{"formula": "hexagonal CsCoO3", "sg": "P6_3/mmc", "xc": "r2SCAN+U", "remark": "the magnetic order is undecided", "largest atomic moment [μB]": 1.07, "magnetisation [T]": 0.28, "size of the spin polarisation at Fermi level [%]": 100, "lead of parallel spins over the best other order [meV per magnetic atom]": 1}
{"formula": "CeHg3Cd2Zn", "sg": "Fmm2", "xc": "DFT-PBE", "formation energy [eV/atom]": -0.2}
{"formula": "rhombohedral Li2MgVH6", "sg": "R3", "xc": "DFT-r2SCAN", "formation energy [eV/atom]": -0.3}
{"formula": "cubic YOs2", "sg": "Fd-3m", "lab value": "YOs2 (P63/mmc): formation enthalpy -74.4 kJ/mol (powder, direct synthesis calorimetry at 1473 K)", "xc": "DFT-r2SCAN", "formation energy [eV/atom]": -0.3}
{"formula": "orthorhombic CuBeBSe3", "sg": "C222", "case": "non-spin-polarized", "xc": "DFT-HSE06", "volume [Å³/atom]": 17}
{"formula": "ZnSc2Se4", "sg": "Fd-3m", "case": "compare: mixture", "xc": "DFT-PBEsol", "volume in PBEsol [Å³ per atom]": 23.11, "formation energy in PBEsol [eV per atom]": -1.404}
{"formula": "tetragonal Cs2KSrF5", "sg": "I4mm", "xc": "DFT-r2SCAN", "density [g/cm³]": 3.28, "cohesive energy [eV/atom]": 4.15}
{"formula": "orthorhombic LiMn2O4 (lithium manganese oxide)", "sg": "Imma", "lab value": "LiMn2O4 (Fd-3m): formation enthalpy -1381 kJ/mol (298 K)", "xc": "r2SCAN+rVV10", "formation energy [eV/atom]": -2.2}